[r2SCAN meta-GGA] Hf₂SiN₄ (Fd3̄m, #227), in the unit cell of Ge₂SiN₄: ν_H = 0.362, v_L (polycrystal) = 8.320 km/s, shear sound speed (polycrystalline) = 3.868 km/s, elastic-constant Debye temperature T_D = 615.4 K
[PBEsol+D3(BJ)] simple cubic Sn: ν_H = 0.371 [expt.: Sn (I41/amd): Poisson's ratio = 0.36]
[r²SCAN+D3(BJ)] Ba₂TiSiO₆ (Fm3̄m, #225): ν_H = 0.231, v_L (polycrystal) = 7.647 km/s, shear sound speed (polycrystalline) = 4.522 km/s, elastic-constant Debye temperature T_D = 658.5 K
[vdW-DF-C09] PdSe₂ (Pa3̄, #205), relaxed from the Pbca structure: ν_H = 0.375, v_L (polycrystal) = 4.134 km/s, shear sound speed (polycrystalline) = 1.849 km/s, elastic-constant Debye temperature T_D = 228.4 K
[r2SCAN meta-GGA] zinc-blende GaSb (F-43m): ν_H = 0.247, empirically estimated Vickers hardness = 4.811 GPa, v_L (polycrystal) = 4.150 km/s, shear sound speed (polycrystalline) = 2.404 km/s, elastic-constant Debye temperature T_D = 259.0 K [expt.: Poisson's ratio = 0.3 (sphalerite), Knoop hardness = 4.48 GPa (sphalerite, varies by 0.27 GPa with indenter orientation), longitudinal speed of sound = 4.26 km/s (298 K), transverse speed of sound = 2.52 km/s, Debye temperature = 265 K]
[DFT-LDA] cubic perovskite TlGeI₃: ν_H = 0.281, v_L (polycrystal) = 2.751 km/s, shear sound speed (polycrystalline) = 1.518 km/s, elastic-constant Debye temperature T_D = 151.3 K
[r2SCAN meta-GGA] ZB InP: ν_H = 0.262, empirically estimated Vickers hardness = 5.262 GPa, v_L (polycrystal) = 4.791 km/s, shear sound speed (polycrystalline) = 2.722 km/s, elastic-constant Debye temperature T_D = 305.1 K [expt.: Poisson's ratio = 0.292 (isotropic average of measured elastic constants), Knoop hardness = 5.4 GPa, longitudinal speed of sound = 5.13 km/s, transverse speed of sound = 3.1 km/s, Debye temperature = 420 K (cubic, 300 K)]
[r2SCAN meta-GGA] cubic Sr₂Si: ν_H = 0.237, v_L (polycrystal) = 4.355 km/s, shear sound speed (polycrystalline) = 2.556 km/s, elastic-constant Debye temperature T_D = 253.0 K
[AM05] osbornite (TiN): ν_H = 0.223, v_L (polycrystal) = 10.17 km/s, shear sound speed (polycrystalline) = 6.073 km/s, elastic-constant Debye temperature T_D = 949.7 K [expt.: Poisson's ratio = 0.25, longitudinal speed of sound = 9.4 km/s (Brillouin scattering), transverse speed of sound = 5.72 km/s (Brillouin scattering), Debye temperature = 636 K (B1, calorimetric, computed per mole of metal atoms, not per mole of all atoms, low-temperature specific heat)]
[DFT (PBE)] CsRbHfI₆ (F4̄3m, #216): ν_H = 0.282, v_L (polycrystal) = 1.755 km/s, shear sound speed (polycrystalline) = 0.967 km/s, elastic-constant Debye temperature T_D = 88.67 K
[DFT (PBEsol)] normal spinel Mg₂TiO₄: ν_H = 0.280, v_L (polycrystal) = 8.628 km/s, shear sound speed (polycrystalline) = 4.767 km/s, elastic-constant Debye temperature T_D = 722.0 K [expt.: longitudinal speed of sound = 8.48 km/s (spinel, polycrystal), transverse speed of sound = 4.67 km/s (spinel, polycrystal)]
[DFT (PBEsol)] RbCeOSe (Pmm2, #25): ν_H = 0.335, v_L (polycrystal) = 3.128 km/s, shear sound speed (polycrystalline) = 1.558 km/s, elastic-constant Debye temperature T_D = 166.6 K
[r2SCAN meta-GGA] Sc3SnC (Pm-3m): ν_H = 0.184, v_L (polycrystal) = 6.896 km/s, shear sound speed (polycrystalline) = 4.289 km/s, elastic-constant Debye temperature T_D = 531.2 K
[DFT (PBEsol)] cubic perovskite RbZnF₃ (Pm3̄m, #221): ν_H = 0.293, v_L (polycrystal) = 5.092 km/s, shear sound speed (polycrystalline) = 2.753 km/s, elastic-constant Debye temperature T_D = 381.0 K
[r2SCAN meta-GGA] Ba2NiWO6 (Fm-3m): ν_H = 0.290, v_L (polycrystal) = 5.566 km/s, shear sound speed (polycrystalline) = 3.029 km/s, elastic-constant Debye temperature T_D = 425.9 K
[DFT (PBEsol)] B3 AlP: ν_H = 0.276, empirically estimated Vickers hardness = 6.911 GPa, v_L (polycrystal) = 7.933 km/s, shear sound speed (polycrystalline) = 4.412 km/s, elastic-constant Debye temperature T_D = 534.8 K [expt.: Vickers hardness = 9.4 GPa (zincblende), Debye temperature = 687 K (300 K)]
[DFT (PBEsol)] ordered Cs₀.₅Rb₀.₅Au (Fm3̄m, #225): ν_H = 0.311, v_L (polycrystal) = 1.896 km/s, shear sound speed (polycrystalline) = 0.993 km/s, elastic-constant Debye temperature T_D = 104.2 K
[DFT (PBE)] cubic BaSnO3 (Pm-3m): ν_H = 0.227, v_L (polycrystal) = 6.048 km/s, shear sound speed (polycrystalline) = 3.595 km/s, elastic-constant Debye temperature T_D = 483.8 K [expt.: Poisson's ratio = 0.221 (polycrystal, 95% dense, ultrasonic pulse-echo), longitudinal speed of sound = 6150 m/s (cubic, single crystal, 298 K), transverse speed of sound = 3814 m/s (cubic, ceramic, ultrasonic pulse-echo), Debye temperature = 522 K (cubic, ceramic, from elastic constants)]
[DFT (PBE)] PtCu3 (Pm-3m): ν_H = 0.350, v_L (polycrystal) = 4.438 km/s, shear sound speed (polycrystalline) = 2.130 km/s, elastic-constant Debye temperature T_D = 303.6 K
[DFT (PBE)] BaTaO₃ (Pm3̄m, #221): ν_H = 0.270, v_L (polycrystal) = 5.928 km/s, shear sound speed (polycrystalline) = 3.329 km/s, elastic-constant Debye temperature T_D = 458.4 K
[DFT (PBEsol)] rock-salt PbTe (Fm-3m) (remark: doubtful): ν_H = 0.246 [expt.: Poisson's ratio = 0.27 (cubic, polycrystal, 293 K)]
[DFT (PBEsol)] FeSi-type OsSi: ν_H = 0.339
[AM05] AlB₃P₄ (P4̄3m, #215): ν_H = 0.198, empirically estimated Vickers hardness = 15.41 GPa, v_L (polycrystal) = 9.947 km/s, shear sound speed (polycrystalline) = 6.102 km/s, elastic-constant Debye temperature T_D = 834.3 K
[DFT (PBE)] LaIn₃ (Pm3̄m, #221): ν_H = 0.264, v_L (polycrystal) = 3.464 km/s, shear sound speed (polycrystalline) = 1.962 km/s, elastic-constant Debye temperature T_D = 215.0 K [expt.: Debye temperature = 170 K (AuCu3 type, calorimetric, fit to heat capacity over 7-300 K)]